formula & space group & case & theory & remark & result & experimental value \\
\hline
ordered Hg0.5Zn0.5S0.25Te0.75 & Cm & point defect Zn_Hg⁰ (next to 2 S and 2 Te), 32-atom cell & HSE & - & calculated maximum gap around the Fermi energy 0.748 eV; calculated HOMO-LUMO gap 0.748 eV & - \\
In5AlP4As2 & Pm & point defect Te_P (site 3 of 4), 1 in 16 & SG4 & - & calculated maximum gap around the Fermi energy 0.401 eV; calculated HOMO-LUMO gap 0.000 eV & - \\
SrGa2O4 & I-42d & point defect V_O⁰, 28-atom cell & DFT-LDA & - & calculated maximum gap around the Fermi energy 2.123 eV; calculated HOMO-LUMO gap 2.123 eV & undoped SrGa2O4 (phase not stated): optical gap 4.7 eV (optical absorption) \\
Rb2MgMnF6 & Fm-3m & point defect Li_i⁰, 40-atom cell & r2SCANh & doubtful: the moment doesn't fit the electron count, so bands are partly filled on this k-mesh & calculated maximum gap around the Fermi energy 4.413 eV; calculated HOMO-LUMO gap 0.000 eV; total magnetization of the cell 19.25 μ_B; highest spin moment of any atom 4.333 μ_B & - \\
Tl5F3Br2 & C2/m & S substituting for Br, 16.7% S & HSE & doubtful: a hybrid seldom loses a moment, so this one has probably kept a false state from its start & calculated maximum gap around the Fermi energy 1.832 eV; calculated HOMO-LUMO gap 0.000 eV; total magnetization of the cell 0.000 μ_B; highest spin moment of any atom 0.000 μ_B & - \\
ilmenite-type CuVO3 & R-3 & point defect P_V, 1 in 8 & DD-r2SCANH & - & calculated maximum gap around the Fermi energy 0.881 eV; calculated HOMO-LUMO gap 0.881 eV & - \\
BaGe2P2 & P42mc & point defect Ca_Ba (14-fold site), 1 in 8 & HSE & - & calculated maximum gap around the Fermi energy 1.185 eV; calculated HOMO-LUMO gap 1.185 eV & - \\
Ta2O5 & Pmmn & point defect Sb_Ta, 25% Sb & HSEsol & - & calculated maximum gap around the Fermi energy 2.961 eV; calculated HOMO-LUMO gap 2.961 eV & undoped Ta2O5 (phase not stated): band gap 4.1 eV (approximate value) \\
BaBiSe3 & P-1 & point defect Ba_i⁰, 30-atom cell & GGA-PBEsol & - & calculated maximum gap around the Fermi energy 0.353 eV; calculated HOMO-LUMO gap 0.353 eV & undoped BaBiSe3 (orthorhombic BaBiSe3 type, P212121): band gap 0.9 eV (powder, 300 K, diffuse reflectance) \\
Sr3SeTe2 & P-3m1 & point defect V_Se⁰, 24-atom cell & MVS & - & calculated maximum gap around the Fermi energy 1.675 eV; calculated HOMO-LUMO gap 0.563 eV & - \\
RbCl & R3m & point defect S_Cl (site 2 of 2), 12.5% S & LAK & - & calculated maximum gap around the Fermi energy 2.554 eV; calculated HOMO-LUMO gap 1.309 eV & undoped RbCl (NaCl type, Fm-3m): band gap 8.2 eV \\
reidite (ZrSiO4) & - & - & DSH & - & calculated maximum gap around the Fermi energy 7.299 eV; calculated HOMO-LUMO gap 7.299 eV & ZrSiO4 (body-centred tetragonal, I41/amd): band gap 6.5 eV (approximate experimental value) \\
wolframite-type MgMoO4 & P2/c & point defect Fe_Mo, 1 in 4 & GGA-PBEsol & doubtful & calculated maximum gap around the Fermi energy 0.876 eV & MgMoO4 (C2/m): optical gap 4.97 eV (the energy at which the edge's Urbach tails converge, from 100 to 500 K, by optical absorption, on a single crystal) \\
ordered Mg0.25Zn0.75S0.5Te0.5 & Pm & point defect V_Zn⁰ (site 2 of 3), 32-atom cell & HSE & - & calculated maximum gap around the Fermi energy 1.910 eV; calculated HOMO-LUMO gap 0.000 eV & - \\
BeCd3Te4 & I-42m & - & r²SCAN & - & calculated maximum gap around the Fermi energy 1.651 eV; calculated HOMO-LUMO gap 1.651 eV & - \\
Cu2ZnSnS4 & I-42m & Se substituting for Sn, 1 in 4 & r²SCAN & - & calculated maximum gap around the Fermi energy 0.308 eV; calculated HOMO-LUMO gap 0.308 eV & - \\
cubic MgZrF6 & - & point defect Hf_Zr, 1 in 4 & evGW@r2SCAN & - & calculated maximum gap around the Fermi energy 12.62 eV; calculated HOMO-LUMO gap 12.62 eV & - \\
γ-GaSe & R3m & Pb substituting for Ga (site 2 of 2), 1 in 14 & HSE06+D3(BJ) & - & calculated maximum gap around the Fermi energy 0.823 eV; calculated HOMO-LUMO gap 0.000 eV & undoped GaSe (R3m): band gap 2.0 eV \\
Al8P7As & Amm2 & Ga substituting for Al (site 6 of 6), 1 in 16 & r2SCAN+rVV10 & - & calculated maximum gap around the Fermi energy 1.742 eV; calculated HOMO-LUMO gap 1.742 eV & - \\
ordered In0.5Ga0.5P0.125Sb0.875 & Pm & - & HSE & - & calculated maximum gap around the Fermi energy 0.370 eV; calculated HOMO-LUMO gap 0.370 eV & - \\
In3GaP2As2 & P-4m2 & neutral As vacancy (site 3 of 3), 32-atom cell & r2SCAN-L & - & calculated maximum gap around the Fermi energy 0.278 eV; calculated HOMO-LUMO gap 0.000 eV & - \\
Pb3SnSSe3 & R3m & point defect Se_Pb⁰ (site 2 of 3), 32-atom cell & HSE & - & calculated maximum gap around the Fermi energy 0.731 eV; calculated HOMO-LUMO gap 0.731 eV & - \\
LiLa2FeO6 & R-3 & - & HISS & not the ground state & calculated maximum gap around the Fermi energy 3.163 eV; calculated HOMO-LUMO gap 3.163 eV; highest spin moment of any atom 2.774 μ_B & - \\
NbS2H & - & Te substituting for S in a sheet, 1 in 18 & HSE & - & calculated maximum gap around the Fermi energy 3.025 eV; calculated HOMO-LUMO gap 3.025 eV & - \\